Simulation summary

C1 Si1 (Imm2), at 15 GPa / GFN1-xTB (tight binding) / lowest optical phonon at the zone centre (negative if imaginary): 242.6 cm⁻¹
1T-SnS₂, +0.8% uniaxial strain along [11-20] / r2SCAN+D3(BJ) (remark: without LO-TO splitting) / highest zone-center phonon: 343 cm⁻¹; vs experiment: unstrained SnS2 (P-3m1): highest zone-centre phonon 339 cm⁻¹ (single crystal, room-temperature far-infrared reflectivity)
Au1 Cu1 Zr2 (P4/mmm) / r²SCAN / volume: 19 Å³ per atom
YCu2Al (R-3m) / GGA-PBEsol / calculated band gap: 0.0 eV
Bi2 Mg1 Rb2 Sr1 (P-4m2) / HSE (remark: without LO-TO splitting) / highest zone-center phonon: 179 cm⁻¹
Gd3GaO (P-4m2) / SevenNet-l3i5 (machine-learned potential) / shear modulus (Hill average): 36.21 GPa / Young's modulus (Hill average): 94.42 GPa / highest zone-centre vibration of the computed cell: 322.5 cm⁻¹ / Poisson's ratio (Hill average): 0.304 / longitudinal speed of sound in a polycrystal: 3.854 km/s / transverse speed of sound in a polycrystal: 2.045 km/s
As2 Mg1 (I4₁22) / TASK (remark: doubtful) / electron effective mass: 0.20 electron masses
As2 Li2 Na1 Y1 (P-3m1) / SCAN / calculated smallest direct gap: 1.677 eV
Co1 Pt2 Sc3 (P4/mmm) / r²SCAN / volume: 17 Å³ per atom
Ir1 Pt10 Rh1 (I4/mmm), +3% biaxial strain in the (001) plane / mBEEF / calculated band gap: 0.0 eV
C2 N2 Nb3 Ti1 (I4/mmm) / PET-MAD-S 1.6 (machine-learned potential) / formation energy: -1.1 eV per atom
Au3 Ba2 Pb1 (Pmm2) / r²SCAN / lowest optical phonon at the zone centre (negative if imaginary): 33.23 cm⁻¹
Au1 La1 Se2 (Pnnm), -3% biaxial strain in the (010) plane / PET-OMat-S+D3(BJ) (machine-learned potential) (remark: without LO-TO splitting) / highest zone-center phonon: 226 cm⁻¹
Mn3N (P6322) / r²SCAN (remark: not the ground state) / magnetic moment: 2.3 μB per atom
Se1 V1 (P6₃/mmc), -1% uniaxial strain along [0001] / HSE (remark: not the ground state) / lowest optical phonon at the zone centre (negative if imaginary): 159.1 cm⁻¹
Ag1 Al2 Cu1 S2 Se2 (P1) / GGA-PBEsol (remark: without LO-TO splitting) / highest zone-center phonon: 428 cm⁻¹